DFT results

- rhombohedral MgZrB2O6 [R-3]: DFT (r2SCAN) r2SCAN high-frequency relative permittivity 3.39
- trigonal RbInMo2O8 (rubidium indium molybdate) [P-3m1]: DFT (r2SCAN) r2SCAN high-frequency relative permittivity 2.88
- anatase titanium dioxide [I4_1/amd]: DFT (r2SCAN) r2SCAN high-frequency relative permittivity 6.01; vs lab value: electronic permittivity 6.25 (anatase, single crystal, from square of refractive index)
- half-Heusler PtTiGe [F-43m]: DFT (r2SCAN) r2SCAN high-frequency relative permittivity 17.45
- Cs2SiSe4 [C2/m]: DFT (r2SCAN) r2SCAN high-frequency relative permittivity 4.07
- tetragonal HfBa2O4 [I4/mmm]: DFT (r2SCAN) r2SCAN high-frequency relative permittivity 4.07
- Cu2CdSiS4 [Pmn21]: DFT (r2SCAN) r2SCAN high-frequency relative permittivity 6.73
- zinc gallate spinel: DFT (r2SCAN) r2SCAN high-frequency relative permittivity 3.83; vs lab value: electronic permittivity 3.78 (single crystal, infrared ellipsometry)
- defect chalcopyrite Al2HgTe4: DFT (r2SCAN) r2SCAN high-frequency relative permittivity 8.16
- monazite-type bismuth phosphate: DFT (r2SCAN) r2SCAN high-frequency relative permittivity 4.18
- tetragonal Li2CaGeO4 (lithium calcium germanate) [I-42m]: DFT (r2SCAN) r2SCAN high-frequency relative permittivity 3.13
- cubic ZrOSe [P2_13]: DFT (r2SCAN) r2SCAN high-frequency relative permittivity 8.21
- BaZnO2 [P3121]: DFT (r2SCAN) r2SCAN high-frequency relative permittivity 3.87
- rhombohedral HgCa4Se5 [R3m]: DFT (r2SCAN) r2SCAN high-frequency relative permittivity 5.00
- orthorhombic Cd2CaSe2S [Cmc2_1]: DFT (r2SCAN) r2SCAN high-frequency relative permittivity 4.99
- K2AgNbS4 [Fddd]: DFT (r2SCAN) r2SCAN high-frequency relative permittivity 4.06
- rhombohedral AlCdSbS [R3m]: DFT (r2SCAN) r2SCAN high-frequency relative permittivity 7.62
- ZnGaPS [R3m]: DFT (r2SCAN) r2SCAN high-frequency relative permittivity 7.21
- orthorhombic Bi2Se2S [Pnma]: DFT (r2SCAN) r2SCAN high-frequency relative permittivity 14.20
- orthorhombic Al3GaN4 [Pmn2_1]: DFT (r2SCAN) r2SCAN high-frequency relative permittivity 4.47
- monoclinic Sr2GeO4 (strontium orthogermanate) [P2_1/c]: DFT (r2SCAN) r2SCAN high-frequency relative permittivity 3.22
- tetragonal AlHg2AgTe4 [I-4]: DFT (r2SCAN) r2SCAN high-frequency relative permittivity 10.77
- Tl3Cu3Ta2S8 [C2]: DFT (r2SCAN) r2SCAN high-frequency relative permittivity 6.43
- tetragonal Cd4OF6 [P4_2/nmc]: DFT (r2SCAN) r2SCAN high-frequency relative permittivity 2.91
- cubic BaSnO3 [Pm-3m]: DFT (r2SCAN) r2SCAN high-frequency relative permittivity 4.35; vs lab value: electronic permittivity 4.3 (cubic perovskite, single crystal, 300 K, spectroscopic ellipsometry)
- ZnBeGe2N4 [Pc]: DFT (r2SCAN) r2SCAN high-frequency relative permittivity 5.21
- BiSe2 [C2/m]: DFT (r2SCAN) r2SCAN high-frequency relative permittivity 16.11
- rhombohedral SbSiTe3 [R-3]: DFT (r2SCAN) r2SCAN high-frequency relative permittivity 15.14
- orthorhombic Y2Sr2O5 [Pbam]: DFT (r2SCAN) r2SCAN high-frequency relative permittivity 3.60
- tetragonal PtLa2BaO5 [P4/mbm]: DFT (r2SCAN) r2SCAN high-frequency relative permittivity 5.27
- tetragonal BeAg2SiSe4 [I-4]: DFT (r2SCAN) r2SCAN high-frequency relative permittivity 6.84
- CsPbLaF6 [Imm2]: DFT (r2SCAN) r2SCAN high-frequency relative permittivity 2.61